When distrontium germanide (Sr2Ge) in No. 225 (temperature: 300) is calculated with Boltzmann equation in r²SCAN, the orientationally averaged κ_lat at 300 K from r2SCAN is 3.62 W/mK, the lattice thermal conductivity along the least conductive direction at 300 K (BTE, r2SCAN) is 3.62 W/mK, the anisotropy factor κ_lat(max)/κ_lat(min) at T = 300 K from the BTE with the r2SCAN meta-GGA is 1.00, the r2SCAN BTE mode-averaged phonon linewidth normalized by frequency at 300 K is 2.91 % and the Wigner coherence term as a fraction of the total lattice thermal conductivity at 300 K (r2SCAN, Boltzmann transport) is 3.64 %.
When Au3SbO4 in I-42m is calculated with r2SCAN, the density is 9.51 g cm⁻³, the formation energy with respect to competing phases is 585 meV atom⁻¹ and the DOS(EF) is 0.47 per eV per atom.
We ran HSE06, on the structure from r²SCAN on KNb(BO3)2 in No. 148 and found that its high-frequency dielectric constant (HSE06) is 3.23.
When Pd6Zn5(107) in No. 139 is calculated with r2SCAN, the E_surf is 1.5 J/m^2.
When WOI4 in No. 87 is calculated with HSE06 (remark: without spin-orbit coupling), the theoretical electronic band gap is 0.1 eV.
We ran r2SCAN on Ge2MoN4 in P63/mmc and found that its incompressibility is 100 GPa.
When Hg2CdZnSe4 in P-42m is calculated with r²SCAN+rVV10, the net magnetic moment μ is 0.0 Bohr magnetons per atom.
We ran HSE06 on La2BiTh2O3NTe in Pm and found that its mean atomic volume is 22 A^3/atom.
When Sc2GaGeO2 in No. 123 is calculated with PBEsol, the mean atomic volume is 16 A^3/atom.
We ran HSEsol on Na2Zn4W4SiO16F6 in No. 12 and found that its mean atomic volume is 11 A^3/atom.
We ran r²SCAN+rVV10 on Cs3AlBi2 in No. 14 and found that its shear modulus G is 6 GPa and its tensile modulus is 15 GPa.
When Na2Ni5CoO12 in No. 10 (temperature: 300) is calculated with r²SCAN+U, the four-phonon contribution to the total scattering rate of heat-carrying phonons at 300 K (BTE, r2SCAN+U) is 8.8 % and the MFP above which phonons contribute half of κL at 300 K from the Boltzmann transport equation with r²SCAN+U is 19.8 nm.
When Ag2AuGe2Si3P6 in Cm is calculated with HSE06, the theoretical electronic band gap is 0.8 eV.
We ran r2SCAN on Mn3Al3Si2N8 in No. 156 and found that its net magnetic moment μ is 0.0 Bohr magnetons per atom.
We ran PBEsol on MgNi2Ge in Fm-3m and found that its mean atomic volume is 12 A^3/atom.
When RbScO2 in P63/mmc is calculated with r²SCAN+rVV10, the density is 4.67 g cm⁻³, the formation energy with respect to competing phases is -48 meV atom⁻¹ and the E_coh is 5.69 eV/atom.
We ran r2SCAN on Fe3CoNi4 in No. 123 and found that its formation enthalpy is -0.1 eV/atom.
We ran r2SCAN on dinickel boride (Ni2B) in No. 225 and found that its formation enthalpy is -0.2 eV/atom. When Ni2B (tetragonal, I4/mcm) is measured, the formation enthalpy is -63.8 kJ/mol (298 K).
When In3O4 in Fd-3m is calculated with anisotropic Eliashberg theory in PBEsol, the anisotropic Eliashberg Tc is 23.6 K.
We ran r²SCAN+rVV10 on Sc4Se3S2 in C2/m and found that its plasma frequency along the a axis is 3.32 eV, its plasma frequency for light polarized along b is 4.17 eV, its plasma frequency for light polarized along c is 3.10 eV and its max. eigenvalue of the ωp tensor is 4.17 eV.
We ran HSE06 on Sr2RuPbC24H24Cl8 in No. 2 and found that its theoretical fundamental gap including spin–orbit effects is 1.51 eV.
We ran r2SCAN on KGa2(N3)N2 in No. 36 and found that its formation enthalpy is -0.3 eV/atom.
We ran r2SCAN on Cs2PbGe in Ibca and found that its density is 5.14 g cm⁻³ and its E_coh is 2.34 eV/atom.
When K2Cu2(SeO3)3 in No. 14 is calculated with r²SCAN+U, the shear modulus G is 28 GPa and the tensile modulus is 73 GPa.
When Sc3HfN4 in No. 65 is calculated with r2SCAN, the mean atomic volume is 11 A^3/atom.
When Si3BC3P in No. 160 (temperature: 300, grain: 20) is calculated with Boltzmann equation in r²SCAN+rVV10, the average lattice thermal conductivity at 300 K from the Boltzmann transport equation with r2SCAN is 383.55 W/mK, the lattice thermal conductivity along the least conductive direction at 300 K (BTE, r2SCAN) is 337.55 W/mK, the anisotropy factor κ_lat(max)/κ_lat(min) at T = 300 K from the BTE with the r2SCAN meta-GGA is 1.20, the r2SCAN BTE mode-averaged phonon linewidth normalized by frequency at 300 K is 0.14 %, the Wigner coherence term as a fraction of the total lattice thermal conductivity at 300 K (r2SCAN, Boltzmann transport) is 0.49 % and the direction-averaged lattice thermal conductivity κL for 20 nm grains at 300 K from dispersion-corrected r2SCAN is 31.04 W/mK.
We ran r2SCAN on hexagonal divanadium nitride and found that its net magnetic moment μ is 0.0 Bohr magnetons per atom.
When Ca3GeO in Pnma is calculated with HSE06, the theoretical smallest valence-to-conduction band separation at the same k-point is 0.68 eV and the theoretical fundamental gap including spin–orbit effects is 0.63 eV. When Ca3GeO (Imma) is measured, the optical gap is 0.8 eV (from a Tauc plot for a direct gap, at room temperature, by diffuse reflectance, on a pressed powder) and the band gap is 0.8 eV (powder, diffuse reflectance).
When Co6Ni9Ga in No. 187 is calculated with r2SCAN, the density is 9.18 g cm⁻³, the formation energy with respect to competing phases is 66 meV atom⁻¹, the E_coh is 4.59 eV/atom and the DOS(EF) is 0.82 per eV per atom.
We ran r²SCAN+U on diiron trioxide (Fe2O3) in No. 12 and found that its formation enthalpy is -1.7 eV/atom. Experiment gives Fe2O3 (α, R-3c) a formation enthalpy of -821.3 kJ/mol (298 K).
When HfAl3 in P4/mmm is calculated with the Boltzmann equation for a metal (r²SCAN, scaled by Ziman's formula, with PBEsol's spin-orbit correction), the phonon contribution to the resistivity at 77 K from Ziman's formula with the r2SCAN functional and any spin-orbit coupling (SOC) correction is 1.85 μΩ cm.
We ran Boltzmann equation in r²SCAN+rVV10 on MnAlSi in No. 107 (temperature: 300, grain: 20) and found that its average lattice thermal conductivity at 300 K from the Boltzmann transport equation with r2SCAN is 37.14 W/mK, its lattice thermal conductivity along the least conductive direction at 300 K (BTE, r2SCAN) is 33.25 W/mK, its anisotropy factor κ_lat(max)/κ_lat(min) at T = 300 K from the BTE with the r2SCAN meta-GGA is 1.18, its r2SCAN BTE mode-averaged phonon linewidth normalized by frequency at 300 K is 0.48 %, its Wigner coherence term as a fraction of the total lattice thermal conductivity at 300 K (r2SCAN, Boltzmann transport) is 0.35 % and its direction-averaged lattice thermal conductivity κL for 20 nm grains at 300 K from dispersion-corrected r2SCAN is 14.6 W/mK.